First-principles data

PBEsol run on Cu₂ClBr (space group Pmc2₁, No. 26) finished: calculated smallest direct gap = 0.541 eV
LDA run on Sb8PTe11, sheet (remark: doubtful) finished: largest spin moment on one atom = 0.000 μB
rigid-ion Morse (force field) run on MgZnSc₂Al₂O₈ (space group Imm2, No. 44) finished: volume = 10.7 Å³ per atom
LDA run on Ti-Ag compound TiAg₃ (space group Pm3̄m, No. 221), (111) slab, 9.4 Å film finished: magnetic moment = 0.48 μB per atom
HSE06 run on hafnium titanium sulfide HfTiS₄ (space group P2/m, No. 10), atomically thin sheet, 2 layers finished: calculated smallest direct gap = 1.078 eV
PBE run on Ti₃SeS₂ (space group P6̄m2, No. 187), vanadium dopant on a titanium site (next to 3 S and 3 Se), 16.7% V finished: lattice constant a = 3.305 Å, lattice constant c = 9.762 Å, mean distance from the doped site to its 6 nearest neighbours = 2.478 Å, change in volume per atom = -1.655 %
PBE run on indium aluminum arsenide InAl₅As₆ (space group P3̄m1, No. 164) finished: formation energy = -0.19 eV per atom
r2SCAN run on pyrite-type platinum diantimonide, Bi_Sb, 12.5% Bi finished: density of states within about 0.4 eV of the Fermi level = 0.166 states/eV per atom
PBEsol run on CrF₂ (chromous fluoride) (space group P2₁/c, No. 14), under -1.2% of biaxial strain in the (100) plane finished: largest spin moment on one atom = 3.017 μB; vs experimental value: unstrained CrF2 (distorted rutile, P21/c): ordered moment 3.96 μB (for Cr)
r2SCAN+D4 run on AgTeSe₂ (space group I4/mmm, No. 139) finished: formation energy = -0.01 eV per atom
LDA run on indium aluminum nitride InAlN₂ (space group R3m, No. 160), (112̄0) slab, 10.0 Å film finished: electron affinity = 4.71 eV
PBE+D3(BJ) run on WSeS (tungsten sulfide selenide) (space group Cm, No. 8) finished: volume = 18.7 Å³ per atom
PBEsol run on Fe2N (space group Pbcn), (001) surface, 4.7 Å film finished: magnetic moment = 1.19 μB per atom
PBEsol+U run on TiO2-II (space group Pbcn), neutral Ti vacancy, 24-atom cell finished: net spin moment of the cell = 4 μB, largest spin moment on one atom = 0.729 μB
B3LYP run on HfTiO4 (space group Cm) finished: calculated widest gap near the Fermi level = 4.951 eV, calculated gap between filled and empty levels = 4.951 eV; vs experimental value: HfTiO4 (orthorhombic, Pbcn): optical gap 3.42 eV (film, as deposited, indirect allowed transition, XPS Hf:Ti 0.48:0.52, optical absorption)
PET-OMAD-S (machine-learned potential) run on AgSnSe₂ (silver tin diselenide) (space group R3̄m, No. 166), neutral Vac_Se, 28-atom cell, from the pure elements finished: formation energy = 1.54 eV
PBE run on AlVC2 (space group P3m1), (11-20) surface, 6.8 Å film finished: surface energy = 1.88 J/m²
PBE run on bcc elemental iron (space group Im3̄m, No. 229), (001) slab, 12.9 Å film finished: work function = 3.94 eV; vs experimental value: work function 4.67 eV ((001) face)
HSEsol run on CdHgSSe (space group P3m1, No. 156), (112̄0) slab, 8.6 Å film finished: electron affinity = 4.44 eV
rev-vdW-DF2 run on tantalum niobium vanadium nitride Ta₄NbVN₆ (space group P6̄, No. 174) finished: calculated band gap = 0.00 eV
LDA run on Fe-Co compound Fe₃Co, slab cut parallel to the (010) plane, about 8 Å thick ({110} on the underlying cubic axes), with Cu for the outermost Co finished: density of states within about 0.2 eV of the Fermi level = 0.948 states/eV per atom, spin polarisation near the Fermi level = -44.38 %, largest spin moment on one atom = 2.755 μB
PBEsol+D3(BJ) run on magnesium lead oxide MgPbO₂ (space group P4/nmm, No. 129), (100) slab, 8.0 Å film finished: electron affinity = 3.95 eV
HSE06@PBE run on delta-GaSe (space group P63mc), sheet, 3 layers finished: calculated smallest direct gap = 1.972 eV; vs experimental value: GaSe (P63mc): band gap 2.3 eV (film, 3 layers, 77 K, scanning tunnelling spectroscopy)
PET-OMat-S+D3(BJ) (machine-learned potential) run on LuNiP (space group F-43m), (110) surface, 4.1 Å film finished: surface energy = 1.60 J/m²
PBE run on cadmium zinc mercury selenide Cd₄Zn₃HgSe₈ (space group Cm, No. 8) finished: electron effective mass = 0.05 electron masses
rVV10 run on MoSeTe (space group P3̄m1, No. 164), atomically thin sheet, 2 layers finished: electron affinity = 4.54 eV
PBE run on Nb3NiZn (space group I4mm), (110) surface, 9.3 Å film finished: density of states within about 0.2 eV of the Fermi level = 0.873 states/eV per atom
PBEsol run on CdMgZn₂S₂Se₂ (space group P2, No. 3) finished: density = 4.425 g/cm³, mean distance to the nearest neighbour = 2.409 Å, lattice constant a = 5.652 Å, lattice constant b = 5.649 Å, lattice constant c = 5.753 Å, β of the conventional cell = 90.08 °
PBE run on yttrium scandium indium nitride YSc₂InN₄ (space group I4̄m2, No. 119), (100) slab, 11.6 Å film finished: calculated band gap = 1.01 eV
PBEsol run on cobalt nickel arsenide CoNiAs₂ (space group P3̄m1, No. 164) finished: density of states within about 0.2 eV of the Fermi level = 0.696 states/eV per atom, mean Fermi velocity = 4.414 10⁵ m/s
PET-OMat-S (machine-learned potential) run on Ge₅SiN₈ (space group I4̄, No. 82), neutral Siᵢ, 28-atom cell, from the pure elements finished: formation energy = 5.07 eV
LDA run on FeCr₂S₄ (iron thiochromite) (space group I4₁/amd, No. 141), Ti_Cr, 1 in 8 (remark: doubtful: it includes the strain energy of another functional's geometry) finished: substitution energy = -2.04 eV